Within LDA, AgIn2 in No. 139 (P = 2 GPa) is found to have a volume of 20.5 Å^3/atom. When AgIn2 (I4/mcm) at ambient pressure is measured, the volume is 22.17 Å³/atom (diffraction).

Within GGA-PBE, CaPbTi2O6 in No. 123 is found to have a volume of 12.1 Å^3/atom.

Within r²SCAN, Ni4GeSi3 in R3 is found to have a volume of 11.5 Å^3/atom.

Nb4RuAlC2 in P-3m1 was studied in r²SCAN, where its volume equals 14.2 Å^3/atom.

Within MACE-MPA-0 (machine-learned potential), AuNaTe4 in No. 13 (remark: doubtful: it relaxed to a cell whose proportions differ from the given one's by over 8%) is found to have a volume of 33.2 Å^3/atom.

CsCl-type potassium iodide ((110) biaxial strain, ε = +1.6%) was studied in LDA, where its volume equals 36.1 Å^3/atom. Experiment gives unstrained KI (Fm-3m) a volume of 44.09 Å³/atom (diffraction).

SiGe in P63/mmc was studied in GFN1-xTB (tight binding), where its volume equals 18.6 Å^3/atom.

rhombohedral BFO ((0001) biaxial strain, ε = +0.5%) was studied in GGA-PBE, where its volume equals 12.9 Å^3/atom. When unstrained BiFeO3 (R3c) is measured, the volume is 12.48 Å³/atom (diffraction).

zinc-blende SnGe (P = 2 GPa) was studied in GGA-PBEsol, where its volume equals 27.5 Å^3/atom.

AuBi3 in No. 221 was studied in GGA-PBEsol, where its volume equals 26.8 Å^3/atom.

Within AM05, AgIn in No. 164 is found to have a volume of 20.7 Å^3/atom.

Within PET-OMat-S (machine-learned potential), Hf2TiRuN4 in No. 47 (P = 2 GPa) is found to have a volume of 10.7 Å^3/atom.

TaGe in No. 216 was studied in vdW-DF-cx, where its volume equals 24.3 Å^3/atom.

Al2SeS in No. 187 (P = 1 GPa) was studied in r2SCAN+D3(BJ), where its volume equals 22.6 Å^3/atom.

Within GGA-PBE, In3SbP2 in Cc is found to have a volume of 29.4 Å^3/atom.

Within GGA-PBEsol, lithium tantalate (LiTaO3) in No. 63 is found to have a volume of 13.9 Å^3/atom. As measured, LiTaO3 (R3c) has a volume of 10.57 Å³/atom (293 K, diffraction).

HfMoN2 in No. 187 ((0001) biaxial strain, ε = -1%) was studied in PET-MAD-S 1.6 (machine-learned potential), where its volume equals 10.4 Å^3/atom.

Within PET-OMAD-S (machine-learned potential), Pb4SnSe5 in No. 139 is found to have a volume of 28.0 Å^3/atom.

Within PET-OMAD-S+D3(BJ) (machine-learned potential), InGaSeTe in No. 160 ((0001) biaxial strain, ε = +0.5%) is found to have a volume of 27.5 Å^3/atom.

Within SevenNet-l3i5 (machine-learned potential), Ti2MoWCN in Imm2 (+1.5% biaxial strain in the (001) plane) is found to have a volume of 12.7 Å^3/atom.

Within r²SCAN, ZnSn5Se6 in No. 35 is found to have a volume of 28.0 Å^3/atom.

Cd3STe2 in No. 8 ((001) biaxial strain, ε = -1.2%) was studied in r²SCAN, where its volume equals 31.3 Å^3/atom.

Within SevenNet-0 (machine-learned potential), SnGe3S4 in Cmmm is found to have a volume of 21.4 Å^3/atom.

Ba2MnVSb4 in I-4m2 was studied in GGA-PBEsol (remark: not the ground state), where its volume equals 28.5 Å^3/atom.

Within PET-OMAD-S (machine-learned potential), strontium (Sr) in No. 225 is found to have a volume of 52.0 Å^3/atom. In experiments on Sr (Fm-3m), the volume is 56.32 Å³/atom (diffraction).

Within MACE-MPA-0 (machine-learned potential), Zr4CoHg in No. 97 is found to have a volume of 20.5 Å^3/atom.

rutile nickel(II) fluoride ((001) biaxial strain, ε = -1.6%) was studied in GGA-PBEsol, where its volume equals 10.7 Å^3/atom. Experimentally, unstrained NiF2 (P42/mnm) has a volume of 11.11 Å³/atom (diffraction).

Within r²SCAN, W in Im-3m is found to have a volume of 16.0 Å^3/atom. Experimentally, W (Im-3m) has a volume of 15.85 Å³/atom (diffraction).

CuZr in No. 8 ((100) biaxial strain, ε = +2.4%) was studied in EAM (force field) (remark: doubtful: it relaxed to a cell whose proportions differ from the given one's by over 8%), where its volume equals 18.6 Å^3/atom.

Na3AsSe3 in No. 161 was studied in r²SCAN, where its volume equals 25.0 Å^3/atom.

β1-NiZn ((001) biaxial strain, ε = +1%) was studied in GGA-PBE, where its volume equals 12.1 Å^3/atom. In experiments on unstrained NiZn (P4/mmm), the volume is 12.19 Å³/atom (diffraction).

Within PET-MAD-S 1.6 (machine-learned potential), BSi2N in No. 25 is found to have a volume of 10.9 Å^3/atom.